First-principles data

When SrZrPd4Si4 [P4mm] is calculated with PBE, the volume is 17.5 Å³ per atom.
We ran MS2 on CeLaFe2Si2 [P4mm] (remark: doubtful) and found that its density of states within about 0.2 eV of the Fermi level is 0.671 states/eV per atom.
We ran PBE on ScInSe3 [Cm] and found that its hole mass (harmonic mean over directions) is 0.440 m_e.
When a nanosheet of HfSnMoS6 is calculated with PBEsol, the lattice constant a is 6.233 Å, the mean distance to the nearest neighbour is 2.450 Å and the height between the outermost atoms is 2.832 Å.
When HfGe2SiO8 [C222] is calculated with PBE, the calculated smallest direct gap is 2.880 eV.
When MgCd2HgSe4 [Amm2] is calculated with PBE, the lowest optical phonon at the zone centre (negative if imaginary) is 24.74 cm⁻¹.
When WTiO4 [I-4m2] is calculated with rSCAN, the density of states within about 0.2 eV of the Fermi level is 0.303 states/eV per atom.
When Ga2PSb [P3m1] (+1% biaxial strain parallel to (0001)) is calculated with PBE, the lattice constant a is 4.173 Å, the lattice constant c is 6.812 Å, the density is 4.723 g/cm³, the mean distance to the nearest neighbour is 2.480 Å, the shortest distance from P to its first shell of neighbours is 2.397 Å and the longest distance from P to its first shell of neighbours is 2.510 Å.
When BST50 [R3m] (+1% biaxial strain parallel to (0001)) is calculated with RPBE, the calculated band gap is 2.15 eV. As measured, BaSrTi2O6 (alloy, Pm-3m) has a band gap of 3.46 eV (film, optical absorption edge).
We ran GW (G₀W₀@PBE) on GaAlN2 [R3m] (+1.5% uniaxial strain along [11-20]) and found that its calculated smallest direct gap is 3.972 eV.
When TaNbSb2 [Imm2] is calculated with PBEsol, the volume is 20.9 Å³ per atom.
When SrSnS3 [Pnma] (uniaxially strained by +1.5% along [100]) is calculated with HSEsol, the calculated band gap is 1.52 eV.